DFT results

Task: estimate the PBE+D3(BJ) result for B3Al2As5 [C2, No. 5].
Answer: electron band mass 0.36 m₀

Q: What does MACE-MPA-0 (machine-learned potential) give for an atomically thin sheet of BiSbTe3?
A: The ΔEf is -0.21 eV/atom.

Q: What does DFT-LDA give for ordered Sn0.5Si1.5C3 [R3m, No. 160] (with the lattice vectors of GeSi3C6)?
A: The near-Fermi-level density of states (DOS, window half-width ≈ 0.2 eV) is 0.241 states/eV per atom.

Q: What does DFT (PBEsol) give for orthorhombic magnesium silicon nitride ([010] axis strained uniaxially by -1.2%)?
A: The length of lattice vector a is 5.302 Å, the cell length b is 6.394 Å, the lattice parameter c is 5.009 Å, the density is 3.145 g cm⁻³, the mean NN distance is 1.823 Å and the shortest N–X distance (X in the first shell) is 1.735 Å.
Experiment gives MgSiN2 (Pna21) a = 5.282, b = 6.459, c = 4.986 Å (293 K, powder XRD, on the paper's own axes). Experiment gives unstrained MgSiN2 (Pna21) a density of 3.12 g/cm³ (X-ray density, X-ray powder diffraction).

Q: What does DFT (PBE) give for K2Mn2O3 [P21/c, No. 14] (-0.75% (100) biaxial strain)?
A: The length of lattice vector a is 6.104 Å, the cell length b is 6.404 Å, the lattice parameter c is 6.502 Å, the density is 3.400 g cm⁻³, the mean NN distance is 2.217 Å and the shortest O–X distance (X in the first shell) is 2.011 Å.

Task: estimate the DFT (PBE) result for Fe2CoSi [P4/mmm, No. 123].
Answer: near-Fermi-level density of states (DOS, window half-width ≈ 0.2 eV) 0.829 states/eV per atom, ⟨vF⟩ 1.979 10⁵ m/s, electron spin polarization in an energy window around EF -52.93 % and highest spin moment of any atom 2.193 μB

Q: What does r2SCAN meta-GGA give for ScSbSe3 [R3m, No. 160] (at 8 GPa)?
A: The volume is 22.2 Å³/atom.

Q: What does LAK give for WMoO6 [I4/mmm] (remark: doubtful: it includes the strain energy of another functional's geometry)?
A: The ΔEf is -2.20 eV/atom.

Q: What does DFT (PBE) give for RuGe [Pm-3m, No. 221] ([001] axis strained uniaxially by -2.4%)?
A: The volume is 14.0 Å³/atom.

Q: What does DFT (PBEsol) give for LaNi2As2 [I4/mmm]?
A: The density is 8.043 g cm⁻³, the mean NN distance is 2.522 Å, the length of lattice vector a is 4.101 Å, the lattice parameter c is 9.971 Å and the As-site bond length averaged over the 5 nearest neighbours is 2.418 Å.
Experiment gives it c = 9.93 Å (tetragonal ThCr2Si2-type, diffraction).

Q: What does DFT (PBE) give for Dy4Co3Ge12 [Pmm2, No. 25]?
A: The volume is 18.8 Å³/atom.

Q: What does PET-OMat-S (machine-learned potential) give for sulvanite-type copper tantalum selenide ([111] axis strained uniaxially by +1.6%)?
A: The volume is 23.5 Å³/atom.

Q: What does DFT (PBEsol) give for ordered In0.4Ga0.2Al0.4P [Cm, No. 8] (+2.25% (100) biaxial strain) (remark: doubtful)?
A: The electron band mass is 0.43 m₀.

Task: estimate the EAM (force field) result for L10 NiFe.
Answer: volume 10.3 Å³/atom
In the lab, it shows a volume of 11.49 Å³/atom (diffraction).

Q: What does WC give for Cd6S3Se2Te [P4/mmm, No. 123] (at 6 GPa) (remark: doubtful)?
A: The near-Fermi-level density of states (DOS, window half-width ≈ 0.4 eV) is 0.154 states/eV per atom.

Q: What does PET-OMat-S (machine-learned potential) give for TiTaC2 [Fd-3m, No. 227]?
A: The ΔEf is -0.82 eV/atom.

Q: What does DFT (PBEsol) give for Na3SbTe4 [Pm-3m, No. 221]?
A: The lowest optical-branch frequency at the BZ center (negative for an imaginary mode) is -49.03 cm^-1.

Q: What does PET-OMat-S (machine-learned potential) give for CdFeOS [R3m, No. 160] ([0001] axis strained uniaxially by -1%) (remark: doubtful: it relaxed to a cell whose proportions differ from the given one's by over 8%)?
A: The energy relative to the unstrained structure is 0.615 meV atom⁻¹ and the tension-positive uniaxial stress is -1.217 GPa.

Task: estimate the DFT (PBE) result for RbTe2O6 [Fd-3m].
Answer: near-Fermi-level density of states (DOS, window half-width ≈ 0.4 eV) 0.074 states/eV per atom

Task: estimate the DFT (PBE) result for LuGaO3 [C2/m, No. 12].
Answer: electron band mass 0.35 m₀

Task: estimate the BLYP+D3(BJ) result for ordered GaSe0.5S0.5 [P63mc, No. 186] (biaxially strained by -1.5% in the (0001) plane, cell otherwise fixed) (remark: doubtful).
Answer: electron band mass 0.14 m₀

Q: What does PET-MAD-S 1.6 (machine-learned potential) give for La2Ag3Pd3Al4 [Amm2, No. 38] (-2.4% (100) biaxial strain)?
A: The energy relative to the unstrained structure is 11.43 meV atom⁻¹ and the mean in-plane stress σ∥ (positive = tensile) is -4.105 GPa.

Q: What does DFT (PBEsol) give for YPb2 [P6/mmm, No. 191] (remark: without LO-TO splitting)?
A: The highest Γ-point phonon frequency is 97 cm^-1.

Task: estimate the rev-vdW-DF2 result for MnPtS4 [P2/m, No. 10] (with the lattice vectors of TiPtS4).
Answer: highest spin moment of any atom 2.882 μB